First-principles data

At the PET-OMAD-S+D3(BJ) (machine-learned potential) level, Cd2SeS (P-4m2) shows a bulk modulus B of 61 GPa.
At the LDA level, antifluorite dipotassium selenide shows a bulk modulus B of 21 GPa.
At the PBE level, NiPb8PtRh2 (P422) shows a bulk modulus B of 75 GPa.
According to SevenNet-l3i5 (machine-learned potential), TiSiO4 (titanium orthosilicate) (Cmmm) has a bulk modulus B of 222 GPa.
According to MEAM (force field), C3Si5 (P-43m) has a bulk modulus B of 150 GPa.
At the PET-MAD-S 1.6+D3(BJ) (machine-learned potential) level, GaIn2Se3 (P1) shows a bulk modulus B of 31 GPa.
According to PBE, ordered AgBr0.5Cl0.5 (P4/mmm) has a bulk modulus B of 40 GPa.
At the PET-OMat-S (machine-learned potential) level, MnFeGe4 (I422) shows a bulk modulus B of 105 GPa.
At the r2SCAN level, zinc blende Sn0.5Ge0.5 shows a bulk modulus B of 55 GPa.
At the PBEsol level, ordered InSe0.5S0.5 (Pmn21) shows a bulk modulus B of 33 GPa.
According to PET-OMat-S (machine-learned potential), As2Ga5P2Sb (I-4m2) has a bulk modulus B of 60 GPa.
At the PBE+D3(BJ) level, BiI2LaO2 (P4mm) shows a bulk modulus B of 33 GPa.
At the MACE-MPA-0+D3(BJ) (machine-learned potential) level, Rb2ZnNiCl6 (P-3m1) shows a bulk modulus B of 20 GPa.
At the MACE-MPA-0 (machine-learned potential) level, AlIn3PSb3 (Pmm2) shows a bulk modulus B of 47 GPa.
At the PET-MAD-S 1.6 (machine-learned potential) level, As4Cd2KRbY2 (Cm) shows a bulk modulus B of 47 GPa.
According to PBE, AlGa5Ru6 (Pmmm) has a bulk modulus B of 204 GPa.
At the rigid-ion Morse (force field) level, MgSiO3 (magnesium metasilicate) (R32) shows a bulk modulus B of 215 GPa. In experiments on MgSiO3 (akimotoite), the bulk modulus is 212 GPa (adiabatic).
At the PET-OMat-S (machine-learned potential) level, C2Hf2NZr (C2/m) shows a bulk modulus B of 238 GPa.
At the SevenNet-l3i5 (machine-learned potential) level, ordered Ta0.5Nb0.5S4 (P422) shows a bulk modulus B of 55 GPa.
At the PBE level, Cl6CsRbSr2 (Amm2) shows a bulk modulus B of 17 GPa.
According to PBEsol, B2 thorium monophosphide has a bulk modulus B of 115 GPa. Measurements on ThP (Fm-3m) find a bulk modulus of 137 GPa (high-pressure X-ray diffraction).
According to PET-MAD-S 1.6 (machine-learned potential), N5Ti4Zr4 (P-4m2) has a bulk modulus B of 183 GPa.
According to MACE-MPA-0 (machine-learned potential), Ca6Ge2OS (C2/m) has a bulk modulus B of 46 GPa.
At the PBEsol level, ordered Hf0.2Zr0.8 (P-6m2) shows a bulk modulus B of 103 GPa.